CrVO2(OH)2 in C2/m was studied in r2SCAN+U+rVV10, where its incompressibility equals 131 GPa.
Within r2SCAN+rVV10, BaLaThCu$_3$Bi$_4$ in Cc, monoclinic is found to have a ΔE$_f$ of -0.65 eV/atom.
Hf$_4$ZrAl$_3$C$_7$ in P3m1, trigonal was studied in DFT-r2SCAN, where its modulus of rigidity (G) equals 172 GPa and its Young's modulus E equals 408 GPa.
LiAlGe in P4/nmm, tetragonal was studied in DFT-r2SCAN, where its density equals 3.24 g/cc, its atomisation energy per atom equals 3.29 eV/atom and its total density of states (TDOS) at E$_F$ equals 0.063 per eV per atom.
Within a photodiode's simulation (drift-diffusion, with HSE06's gap and AMSET on r2SCAN's bands), bismuth diselenide in C2/m, monoclinic is found to have a photodiode 3 dB bandwidth of 13.37 GHz, a bandwidth × quantum efficiency of 13.37 GHz, a photocurrent density at saturation of 2752.1 A/cm² and a QE at 530 nm of 100 %.
Within HSE06+D3, Cu2S in P-3m1 is found to have a net magnetization of 0.00 μB per atom.
Within DFT-PBEsol, LaAlN$_2$ in P2$_1$2$_1$2$_1$, orthorhombic is found to have a modulus of rigidity (G) of 59 GPa and a Young's modulus E of 155 GPa.
Within HSE06, on the structure from r2SCAN+rVV10, of the electrons alone, at long wavelengths, CaSnTe$_2$ in C2/m, monoclinic is found to have an optical birefringence from the HSE06 hybrid functional of 0.279 and a refractive index n (HSE06) of 3.542.
Y$_2$SnO$_2$S$_2$ in R$\bar{3}$m, rhombohedral was studied in DFT-r2SCAN, where its net magnetization equals 0.00 μB per atom.
Within r2SCAN+U+rVV10, VF2 in Pmmn is found to have a volume of 12.0 Å^3/atom. When VF2 (P42/mnm) is measured, the volume is 12.44 Å³/atom (diffraction).
Within r2SCAN+rVV10, wurtzite aluminum antimonide is found to have a ΔE$_f$ of -0.23 eV/atom. Measurements on AlSb (F-43m) find a formation enthalpy of -50.4 kJ/mol (298 K, tabulated standard enthalpy).
Within DFT-r2SCAN, lithium monoboride in Fd$\bar{3}$m, cubic is found to have a ΔE$_f$ of 0.18 eV/atom.
Within DFT-r2SCAN, NiCu$_4$Zn$_4$ in I4/mmm, tetragonal is found to have an incompressibility of 143 GPa.
YMo$_2$SbO$_9$ in C2/c, monoclinic was studied in DFT-r2SCAN, where its density equals 4.48 g/cc, its ΔE vs. competing phases equals -6 meV atom⁻¹ and its atomisation energy per atom equals 5.73 eV/atom.
Within DFT-r2SCAN, Zr$_2$TiB$_6$ in P6/mmm, hexagonal is found to have a volume of 9.7 Å^3/atom.
Within r2SCAN, with independent particles, CrMn$_4$Cu$_2$Al$_5$Si$_6$ in P4mm, tetragonal is found to have an Im(ñ) of the film at 365 nm of 2.40 and a 365 nm refractive index (RI) of the film of 3.93.
Within DFT-HSE06, KNaSnSi3As6 in C2/c is found to have a computed VBM–CBM gap of 1.40 eV.
Within DFT-r2SCAN, Ca$_3$YSi$_4$ in Pmm2, orthorhombic (remark: the magnetic order is undecided) is found to have a largest atom-resolved magnetic moment of 0.13 μB, a μ_0M_s of 0.05 T and a magnitude of the spin polarization at the Fermi level of 13 %.
The (011) surface of Hf2AlSi2 in Immm was studied in DFT-r2SCAN, where its work function φ equals 4.17 eV.
HfZr2Pd in Cmcm was studied in r2SCAN with the coupling to phonons, where its γ (r2SCAN) equals 15.16 mJ/(mol K²).
Within DFT-r2SCAN, Cr$_2$O$_3$F in Pmn2$_1$, orthorhombic (remark: the magnetic order is undecided) is found to have a net magnetization of 0.83 μB per atom.
LaCu2O4 in I41/a was studied in r2SCAN+U, where its density equals 6.48 g/cc and its ΔE vs. competing phases equals -20 meV atom⁻¹.
MgGa$_2$SnO$_6$ in R3, rhombohedral was studied in DFT-HSE06, where its computed VBM–CBM gap equals 4.41 eV.
CoAuO2 in Pna21 was studied in r2SCAN+U, where its net magnetization equals 0.00 μB per atom.